DFT results

Ru2Mn (No. 164)
functional: LDA
remark: not the ground state
magnetic moment: 0.63 μB per atom

GdAu2Li (No. 225)
functional: PET-OMat-S (machine-learned potential)
V/N: 21.0 A^3/atom

BaBi2O6 (No. 162), at p = 7.5 GPa
functional: HSE06@PBE
calculated VBM–CBM gap: 2.94 eV
experiment: BaBi2O6 (P-31m) at ambient pressure: band gap 2.6 eV (powder, 295 K, diffuse reflectance)

alpha-MoB2, (11-20)-plane biaxial strain: +3%, cell clamped out of plane
functional: r2SCAN
average nearest-neighbor distance ⟨d_NN⟩: 1.989 angstrom
minimum first-shell coordination distance d_min of Mo: 2.451 angstrom
longest Mo–neighbour distance in the first coordination sphere: 2.482 angstrom

Pt4Ni3 (R3), spins alternating (0001) planes
functional: TM
remark: doubtful: it includes the strain energy of another functional's geometry
relative energy E_rel (FM-initialized state taken as zero): 54.27 meV per Ni atom

CuAl2GeO6 (No. 164)
functional: HSE06+D3(BJ)
magnetic moment: 0.11 μB per atom

C10H6O6 (C2/c), at 1.5 GPa
functional: GW (G0W0 from HSE06)
calculated VBM–CBM gap: 4.84 eV

CaH2 (No. 225)
functional: LDA
E_form: -0.68 eV atom⁻¹
experiment: CaH2 (Pnma): formation enthalpy -186 kJ/mol (298 K, standard heat of formation)

Au5Cd4 (No. 139)
functional: PET-MAD-S 1.6 (machine-learned potential)
E_form: -0.14 eV atom⁻¹

fergusonite LuNbO4 (C2/c)
functional: HSE06
V/N: 11.9 A^3/atom

Zr3In2Ga (No. 123)
functional: PBEsol
elastic constant C33: 164.6 GPa
elastic constant C44: 86.85 GPa
Poisson's ratio ν_H in the Hill approximation: 0.285
v_L (polycrystal): 4.800 km s⁻¹
transverse elastic wave velocity in the polycrystal: 2.633 km s⁻¹
elastic Debye temperature θ_D: 320.8 K

Sr2HgGe (No. 221)
functional: PBEsol
E_form: -0.55 eV atom⁻¹

Ta2PdSb3 (No. 115)
functional: LDA
V/N: 19.4 A^3/atom

BeGa2Te4 (No. 82), -1% (001) biaxial strain
functional: PBEsol
V/N: 27.5 A^3/atom

C8H26Al2N4 (No. 2), at p = 4.5 GPa
functional: DSH
calculated lowest direct bandgap: 7.066 eV

V3Ir2 (No. 123)
functional: BLYP
mean density of states in a window of roughly ±0.2 eV centred on E_F: 1.111 states/eV per atom

SbVO4 (No. 88)
functional: MS-PBEl
electron effective mass: 0.88 m0

AgIn (No. 99), initial space group Cmm2
functional: r2SCAN
V/N: 20.9 A^3/atom

CsAlS2 (C2/c), -2.25% uniaxial strain along [010]
functional: evGW0@r2SCAN
calculated VBM–CBM gap: 5.67 eV

Pt5PdS12 (No. 12), ε_[100] = -0.8%, uniaxial
functional: CAM-B3LYP
calculated lowest direct bandgap: 3.780 eV

YMn3Ga9 (No. 12)
functional: HISS
mean density of states in a window of roughly ±0.4 eV centred on E_F: 0.277 states/eV per atom
spin polarization around the Fermi energy: -19.53 %
maximum local spin moment: 3.736 μB

B2 MnPd (No. 221), -1% (111) biaxial strain
functional: PBEsol+DMFT
remark: not the ground state
max. long-lived d moment (PM state): 3.916 μB
maximum instantaneous local moment of a d shell: 3.999 μB

NiAl3 (No. 47), +0.8% (001) biaxial strain
functional: vdW-DF
V/N: 14.8 A^3/atom

ThCu2Sb2 (No. 164), +2.25% (0001) biaxial strain
functional: SevenNet-l3i5 (machine-learned potential)
V/N: 24.5 A^3/atom

Cr2PdTe6 (P-31m), +1% uniaxial strain along [11-20]
functional: r2SCAN+rVV10
V/N: 26.0 A^3/atom

TiNiGe (No. 189)
functional: PBEsol
V/N: 13.5 A^3/atom

Pb3Sn2MgS6 (C2/m)
functional: PET-OMAD-S (machine-learned potential)
incompressibility: 54 GPa

Mn2Ga3 (No. 164), -1.2% (0001) biaxial strain
functional: PET-OMat-S (machine-learned potential)
V/N: 15.2 A^3/atom

La2Pt4Al3Si (No. 115)
functional: OFR2
mean density of states in a window of roughly ±0.2 eV centred on E_F: 0.561 states/eV per atom

Ag3Mn3VS8 (No. 166), at the lattice parameters of Ag3Mn3VSe8
functional: LDA
mean density of states in a window of roughly ±0.4 eV centred on E_F: 0.389 states/eV per atom
spin polarization around the Fermi energy: 89.77 %
maximum local spin moment: 4.062 μB

BeCu2SnSe4 (No. 40)
functional: mTASK
mean density of states in a window of roughly ±0.4 eV centred on E_F: 0.293 states/eV per atom

NpAs2 (P4/nmm)
functional: PBEsol
V/N: 20.1 A^3/atom
experiment: volume 20.95 Å³/atom (diffraction)